Calculated properties

Formula; Symmetry; Case; Method; Remark; Result; experiment
PbTiTa₂Se₈; Cm; -; DFT-r2SCAN; doubtful: it includes the strain energy of another functional's geometry; enthalpy of formation -0.7 eV per atom; -
Sc₂Cd₃Sb₄; P4̄3m; under 1 GPa pressure; r2SCAN+rVV10; -; calculated smallest direct gap 1.060 eV; -
Al2AsSb; P3m1; -; PET-MAD-S 1.6 (machine-learned potential); -; bulk elastic modulus 58 GPa; -
CuVSSe; Pmm2; +0.5% (001) biaxial strain; DFT-PBEsol; -; magnetization M 0.5 μB/atom; -
Zr3TiN4; Pmmm; +1.6% biaxial strain in the (010) plane, other dimensions held; DFT-PBE; -; "electronic density of states near the Fermi level (within about 0.2 eV) 0.394 states/eV per atom; E_strain 10.54 meV per atom; direction-averaged in-plane stress σ_ip (positive for tension) 8.942 GPa"; -
Cs₂LiGaCl₆; P4/mmm; -; PET-OMat-S (machine-learned potential); -; "Voigt–Reuss–Hill shear modulus 10.94 GPa; modulus of elasticity (Hill average) 27.22 GPa; c11 40.72 GPa; c12 15.01 GPa; c13 10.71 GPa; c33 18.66 GPa"; -
BaPbSn₂S₄; C2/m; +1% (010) biaxial strain; MACE-MPA-0 (machine-learned potential); -; "E_strain 0.987 meV per atom; direction-averaged in-plane stress σ_ip (positive for tension) 0.551 GPa"; -
Ge₂SbAsTe₅; P3m1; -; rev-vdW-DF2; -; "a 4.213 Å; c 16.89 Å; ρ 6.269 g/cm³; mean distance to the closest neighbouring atom 2.957 Å; shortest center-to-vertex distance in the Sb coordination polyhedron 3.005 Å; longest Sb–neighbour distance in the first coordination sphere 3.178 Å"; -
CsCl-type MgSc; -; -0.8% strain applied along the [110] axis; DFT-r2SCAN; -; "electronic density of states near the Fermi level (within about 0.2 eV) 1.066 states/eV per atom; Fermi-surface average of v_F 3.681 10⁵ m/s; E_strain 0.347 meV per atom; σ (uniaxial, tension positive) -0.589 GPa"; -
SnSi₃; P3̄m1; -1% (101̄0) biaxial strain; GFN1-xTB (tight binding); -; V/N 24 A^3/atom; -
GeSi₄C₄Sn; Imm2; +1% (001) biaxial strain; DFT-PBE; doubtful; E_strain 2.270 meV per atom; -
Ti₄CN₃; P4/mmm; +2% strain applied along the [001] axis; DFT-PBE; -; "a 3.007 Å; c 8.717 Å; ρ 5.172 g/cm³; mean distance to the closest neighbouring atom 2.127 Å; shortest center-to-vertex distance in the N coordination polyhedron 2.126 Å; longest N–neighbour distance in the first coordination sphere 2.206 Å"; -
ZnB₄Sn; Pmmm; under 8 GPa pressure; rev-vdW-DF2; -; electronic density of states near the Fermi level (within about 0.2 eV) 0.222 states/eV per atom; -
TaTiC₂; R3̄m; -1.2% strain applied along the [11̄00] axis; DFT-PBE; -; V/N 11 A^3/atom; -
Pb₂ScNbO₆; Amm2; -; DFT-PBE; doubtful; electron effective mass 0.90 m_e; -
Ga3AlAs4; P3m1; +3.6% uniaxial strain along [0001], other dimensions held; DFT-PBEsol; without LO-TO splitting; highest Γ-point phonon frequency 342 cm⁻¹; -
tetragonal perovskite SrZrO₃; -; +0.8% strain applied along the [001] axis; MACE-MPA-0 (machine-learned potential); -; V/N 14 A^3/atom; unstrained SrZrO3 (Pnma): volume = 13.79 Å³/atom (diffraction)
Bi₂OSe₂; -; nanosheet; HSE06@PBE; -; calculated band gap E_g 1.5 eV; -
Al5P2As3; R3m; -; rev-vdW-DF2; -; bulk elastic modulus 73 GPa; -
GaAl₂As₃; Imm2; +1% (001) biaxial strain; HSE06@PBE; -; calculated band gap E_g 2.0 eV; -
Co4NiSi10; Immm; -; PET-OMat-S (machine-learned potential); -; enthalpy of formation -0.4 eV per atom; -
GaAlO₃; -; nanosheet; LAK; -; calculated smallest direct gap 2.908 eV; -
monoclinic RbH2PO4; P21/c; -; DFT-PBE; -; "a 7.818 Å; lattice parameter b 6.405 Å; c 9.564 Å; ρ 2.670 g/cm³; mean distance to the closest neighbouring atom 1.465 Å; β (conventional cell) 108.6 degrees"; RbH2PO4 (I-42d): density = 2.805 g/cm³ (single crystal)
Cd₃Sn₂Se₂Te₃; I4mm; under 2 GPa pressure; PET-OMat-S (machine-learned potential); -; V/N 27 A^3/atom; -